PET-OMat-S (machine-learned potential) gives Pd3Au2Al in Cmmm, orthorhombic (-2% biaxial strain in the (001) plane) a volume of 15.8 Å³ per atom. optB88-vdW predicts that Pt3Al in Pm-3m, cubic has a volume of 15.1 Å³ per atom. PET-OMat-S (machine-learned potential) predicts that Hf5Fe4Ge in P4/mmm has a volume of 16.1 Å³ per atom. MACE-MPA-0 (machine-learned potential) gives Hf4IrRhCo2 in Amm2, orthorhombic a volume of 17.1 Å³ per atom. DFT-PBEsol predicts that Ni5GaP in P4/mmm, tetragonal (-1% biaxial strain in the (100) plane) has a volume of 11.1 Å³ per atom. DFT-r2SCAN predicts that Ni2In-type MnNiSi (at 1.5 GPa) (remark: doubtful) has a volume of 11.9 Å³ per atom. TPSS gives CrIr3 in Pm-3m, cubic (-0.75% uniaxial strain along [111]) a volume of 13.7 Å³ per atom. SevenNet-l3i5 (machine-learned potential) predicts that rutile VO2 in P4_2/mnm, tetragonal (-1.2% uniaxial strain along [110]) (remark: doubtful: it relaxed to a cell whose proportions differ from the given one's by over 8%) has a volume of 10.2 Å³ per atom. In the lab, unstrained VO2 (P42/mnm) shows a volume of 9.77 Å³/atom (diffraction). DFT (LDA) gives Na2AuGaF6 in C2/m, monoclinic a volume of 12.9 Å³ per atom. r²SCAN+rVV10 gives bct In a volume of 25.8 Å³ per atom. In experiments on In (I4/mmm), the volume is 25.49 Å³/atom (diffraction). DFT-PBEsol gives TiNiPt2AlGa in Pmm2, orthorhombic (Pmm2 order with 50% unlike pairs) a volume of 14.0 Å³ per atom. DFT-r2SCAN gives ZrAuIn in P-42m, tetragonal a volume of 23.3 Å³ per atom. PET-MAD-S 1.6 (machine-learned potential) gives CaCdCu4O6 in Pmm2, orthorhombic (+1% biaxial strain in the (001) plane) a volume of 12.0 Å³ per atom. DFT-r2SCAN predicts that PtCoNi14 in Amm2, orthorhombic has a volume of 10.9 Å³ per atom. DFT-PBEsol gives Sc2SnN in P6_3/mmc, hexagonal a volume of 16.5 Å³ per atom. DFT-r2SCAN predicts that SrMgZnF6 in P312, trigonal (-0.5% biaxial strain in the (0001) plane) has a volume of 13.8 Å³ per atom. DFT-r2SCAN predicts that Cd4HgO5 in I4/m, tetragonal has a volume of 13.5 Å³ per atom. DFT-r2SCAN gives wakefieldite (YVO4) (+1% biaxial strain in the (100) plane) a volume of 13.5 Å³ per atom. Measurements on unstrained YVO4 (I41/amd) find a volume of 13.28 Å³/atom (diffraction). r²SCAN+SOC predicts that Cs3RhClF5 in Cm, monoclinic has a volume of 27.4 Å³ per atom. HSE12s gives A15 V3Sn in Pm-3n a volume of 14.7 Å³ per atom. In experiments on it, the volume is 15.35 Å³/atom (diffraction). DFT-PBEsol gives Ta3Nb7 in C2/m, monoclinic (+1% biaxial strain in the (010) plane) a volume of 17.7 Å³ per atom. DFT-HSE06 gives Ge3SnSe2Te2 in P4mm, tetragonal (+1.6% uniaxial strain along [110]) a volume of 26.6 Å³ per atom. DFT-r2SCAN predicts that LuCu6Se8 in Fm-3m, cubic has a volume of 26.1 Å³ per atom. r²SCAN+rVV10 gives YNiZn4 in F-43m, cubic a volume of 15.5 Å³ per atom. DFT-PBEsol gives LuCuO3 in Pbcm, orthorhombic a volume of 11.5 Å³ per atom. PET-OMat-S (machine-learned potential) predicts that Mg2HgS2Te in Cmc2_1, orthorhombic has a volume of 27.4 Å³ per atom. DFT-PBEsol gives Ti2TaMoC3 in P-1, triclinic (P-1 order with 80% unlike pairs) a volume of 11.5 Å³ per atom. HSE06+D3(BJ) predicts that C20H20F6O4PS12 in P-1 (at 6 GPa) has a volume of 9.4 Å³ per atom. Measurements on C20H20F6O4PS12 (P-1) at ambient pressure find a volume of 12.20 Å³/atom (293 K, diffraction). rev-vdW-DF2 predicts that Cr2S3Se in P3m1, trigonal (+1% biaxial strain in the (0001) plane) has a volume of 17.0 Å³ per atom. DFT-PBEsol gives Y4SSe5 in C2/m, monoclinic a volume of 27.1 Å³ per atom. DFT-PBEsol gives Ag2AlInO4 in P2/m, monoclinic a volume of 12.7 Å³ per atom. optB88-vdW predicts that HfSeTe in I2_12_12_1, orthorhombic has a volume of 34.6 Å³ per atom.